{"compound": "CdZnSe2", "space_group": "P3m1", "expt.": "CdZnSe2 (alloy, F-43m): band gap = 2.1 eV (experimental value quoted from Adachi's 2009 compilation)", "method": "HSE06@PBE", "theoretical smallest direct gap [eV]": 1.603}
{"compound": "WMoSe4", "space_group": "P-6m2", "system": "+1.5% biaxial strain in the (0001) plane, other dimensions held", "expt.": "unstrained WMoSe4 (alloy, P63/mmc): smallest direct gap = 1.6 eV (80 K, reflectance)", "method": "GFN1-xTB (tight binding)", "theoretical smallest direct gap [eV]": 1.141}
{"compound": "HgCd₄Mg₃Se₈", "space_group": "Pm, No. 6", "system": "(010) in-plane biaxial strain of -1%", "method": "B3LYP", "theoretical smallest direct gap [eV]": 2.265}
{"compound": "PdMg", "space_group": "R-3m", "method": "PBE", "remark": "doubtful", "Fermi velocity averaged over the Fermi surface [10⁵ m/s]": 8.780}
{"compound": "LuTaO4", "space_group": "P2/c", "system": "-3% biaxial strain in the (001) plane", "expt.": "LuTaO4 (M'-type fergusonite, P2/a, P2/c): a = 5.237, b = 5.424, c = 5.058 Å (ceramic, P2/a setting, powder XRD, on the paper's own axes); unstrained LuTaO4 (phase not stated): density = 9.75 g/cm³", "method": "PBE", "a [angstrom]": 4.856, "cell parameter along the b axis [angstrom]": 5.582, "c-axis lattice parameter [angstrom]": 5.343, "ρ_calc [g/cm³]": 9.660, "⟨dNN⟩ [angstrom]": 1.970, "min. Lu–1NN distance [angstrom]": 2.185}
{"compound": "Ni₃TeO₆ (nickel orthotellurate)", "space_group": "R3, No. 146", "expt.": "formation enthalpy = -1265 kJ/mol (powder, 298 K, transpiration vapour pressure)", "method": "PBEsol", "remark": "not the ground state", "formation energy from the elements [eV per atom]": -0.82}
{"compound": "cubic gallium nitride", "system": "(001) in-plane biaxial strain of +3%", "expt.": "unstrained GaN (F-43m): highest zone-centre phonon = 552 cm⁻¹", "method": "PBEsol", "remark": "without LO-TO splitting", "ω_max(Γ) [cm^-1]": 520}
{"compound": "alpha-titanium aluminum carbide 312", "method": "PBE", "average DOS within approximately ±0.4 eV of the Fermi level [states/eV per atom]": 0.329}
{"compound": "AlSc₃O₆", "space_group": "R3, No. 146", "method": "SevenNet-0 (machine-learned potential)", "remark": "without LO-TO splitting", "ω_max(Γ) [cm^-1]": 643}
{"compound": "Ba2SrTi3O9", "space_group": "Cmmm", "system": "+2% biaxial strain in the (001) plane", "method": "MACE-MPA-0 (machine-learned potential)", "mean atomic volume [Å^3/atom]": 13.2}
{"compound": "WHfO₄", "space_group": "Pmn2₁, No. 31", "method": "WC", "average DOS within approximately ±0.4 eV of the Fermi level [states/eV per atom]": 0.340}
{"compound": "NbHfN₂", "space_group": "P-6m2, No. 187", "system": "uniaxial strain ∥ [11-20]: -1%", "method": "PBEsol", "c-axis lattice parameter [angstrom]": 5.513, "ρ_calc [g/cm³]": 11.46, "⟨dNN⟩ [angstrom]": 2.204, "min. Nb–1NN distance [angstrom]": 2.192, "longest Nb–X distance (X = first-shell neighbor) [angstrom]": 2.203, "strain averaged over the two transverse directions [%]": 0.242}